First-principles data

cubic BaSi2, biaxially strained by -1% in the (111) plane; r2SCAN (remark: without LO-TO splitting); maximum zone-center phonon frequency (no LO-TO splitting) 366 cm-1 [experimental value: BaSi2 (orthorhombic, Pnma): highest zone-centre phonon 486 cm⁻¹ (film, Raman microscopy)]
cubic TiZn6Rh (#225); PBEsol (remark: without LO-TO splitting); maximum zone-center phonon frequency (no LO-TO splitting) 288 cm-1
VCo (Pm-3m); PBEsol (remark: without LO-TO splitting); maximum zone-center phonon frequency (no LO-TO splitting) 204 cm-1
tetragonal CsSrH2F (#123), P = 1 GPa; PET-MAD-S 1.6 (machine-learned potential) (remark: without LO-TO splitting); maximum zone-center phonon frequency (no LO-TO splitting) 1133 cm-1
monoclinic Si3C2 (#8); MEAM (force field) (remark: doubtful: it relaxed to a cell whose proportions differ from the given one's by over 8%; without LO-TO splitting); maximum zone-center phonon frequency (no LO-TO splitting) 1204 cm-1
ZrNb2Si2 (P4/mbm); PET-OMAD-S (machine-learned potential) (remark: without LO-TO splitting); maximum zone-center phonon frequency (no LO-TO splitting) 438 cm-1
In2BiSe (R-3m); LDA (remark: without LO-TO splitting); maximum zone-center phonon frequency (no LO-TO splitting) 121 cm-1
tetragonal TiAgAu (#107); BEEF-vdW (remark: without LO-TO splitting); maximum zone-center phonon frequency (no LO-TO splitting) 206 cm-1
tetragonal HfZrNb2Ge2 (#107); HSE06 (remark: without LO-TO splitting); maximum zone-center phonon frequency (no LO-TO splitting) 294 cm-1
La5C (R-3m); PET-OMAD-S (machine-learned potential) (remark: without LO-TO splitting); maximum zone-center phonon frequency (no LO-TO splitting) 365 cm-1
monoclinic RuAsTe (#14); r2SCAN (remark: without LO-TO splitting); maximum zone-center phonon frequency (no LO-TO splitting) 294 cm-1
monoclinic Ge5S2SeTe2 (#12); MACE-MPA-0 (machine-learned potential) (remark: without LO-TO splitting); maximum zone-center phonon frequency (no LO-TO splitting) 175 cm-1
tetragonal CaLa2Ga3 (#123); r2SCAN (remark: without LO-TO splitting); maximum zone-center phonon frequency (no LO-TO splitting) 181 cm-1
orthorhombic Ca2Bi3 (#71); HSE06 (remark: without LO-TO splitting); maximum zone-center phonon frequency (no LO-TO splitting) 175 cm-1
Cd3ZnSe3Te (Cm); PBEsol (remark: without LO-TO splitting); maximum zone-center phonon frequency (no LO-TO splitting) 197 cm-1
tetragonal HfNbRh6 (#123); PBEsol (remark: without LO-TO splitting); maximum zone-center phonon frequency (no LO-TO splitting) 232 cm-1